Al2Ag3PdZr2 [#156] by HSEsol => density of states within about 0.2 eV of the Fermi level 0.332 states/eV per atom
Al3Cu2NiZrSc2 [#38] by PBEsol (remark: without LO-TO splitting) => highest zone-center phonon frequency 322 cm-1
Nb3Hf2Te4 [#8], +3.6% shear strain between [001] and [010] by HISS => density of states within about 0.2 eV of the Fermi level 0.297 states/eV per atom
Hf2Ti2O7 [#12] by HSE06 => calculated band gap 2.48 eV
Ga2AsTe [#194] by rev-vdW-DF2 (remark: doubtful) => density of states within about 0.2 eV of the Fermi level 0.396 states/eV per atom
PuRb2O2Cl4 [#12] by CHGNet 0.3.0 (machine-learned potential) => volume 29.3 Å³/atom; vs experimental value: volume = 26.12 Å³/atom (100 K, diffraction)
SnSiNi6Ge4 [#191] by PBEsol+DMFT => largest lasting moment of a d shell in the paramagnet 0.046 μB, largest instantaneous moment of a d shell 0.984 μB, mass enhancement of the quasiparticles 1.153
Ag2LiPt9 [#164], +1.6% biaxial strain in the (0001) plane, other dimensions held by SevenNet-0 (machine-learned potential) => energy relative to the unstrained cell 9.303 meV/atom, mean in-plane stress, positive in tension 5.654 GPa
TiZrPb2N4 [#99] by PBEsol => volume 15.1 Å³/atom
MgLu2SiSe6 [R-3] by SevenNet-l3i5 (machine-learned potential) => volume 24.3 Å³/atom
PtBaK2O4 [#119], +2% biaxial strain in the (001) plane by BEEF-vdW => density of states within about 0.2 eV of the Fermi level 1.523 states/eV per atom, energy relative to the unstrained cell 6.555 meV/atom, mean in-plane stress, positive in tension 2.794 GPa
HgPd8Ge2 [#12] by r2SCAN => mean distance from the Hg site to its 12 nearest neighbours 2.945 Å
C10H12N2 [#14], at 1.5 GPa by GW (G0W0 from r2SCAN) => calculated smallest direct gap 6.221 eV
Co2B [#70], spins alternating (100) planes by r2SCAN => net magnetic moment 0.00 μB/atom; vs experimental value: Co2B (Al2Cu type, I4/mcm): saturation moment per atom = 0.507 μB (bulk magnetic measurements)
AlNaO2 [#194] by r2SCAN => volume 11.1 Å³/atom
PtCsFrH2 [#123] by PET-MAD-S 1.6+D3(BJ) (machine-learned potential) => formation energy -0.36 eV/atom
CaLiGa3 [I-4m2] by PET-MAD-S 1.6 (machine-learned potential) => formation energy -0.48 eV/atom
BiTl2IrO8 [#65] by LDA => density of states within about 0.4 eV of the Fermi level 0.411 states/eV per atom
Ta2B [#140], +4.5% biaxial strain in the (001) plane, other dimensions held by r2SCAN => reflectance at 589 nm 50.41 %, refractive index at 589 nm 4.037, extinction coefficient at 589 nm 2.682, refractive index at 193 nm 2.494, extinction coefficient at 193 nm 2.192
OsS2 [#58] by LDA => calculated smallest direct gap 0.791 eV
RuVHf2 [#123] by MACE-MPA-0 (machine-learned potential) (remark: not the ground state) => shear modulus (Hill average) 64.41 GPa, Young's modulus (Hill average) 168.2 GPa, elastic constant C11 254.3 GPa, elastic constant C12 83.27 GPa, elastic constant C13 91.93 GPa, elastic constant C33 257.2 GPa
Bi3CuCo [#186] by vdW-DF-C09 => formation energy 0.30 eV/atom
AuNi2Fe [#166], +1.5% biaxial strain in the (0001) plane, other dimensions held by PBEsol+DMFT => largest lasting moment of a d shell in the paramagnet 2.640 μB, largest instantaneous moment of a d shell 2.828 μB
PbSrBa2S4 [#10] by PBEsol => lowest optical phonon at the zone centre (negative if imaginary) 39.89 cm⁻¹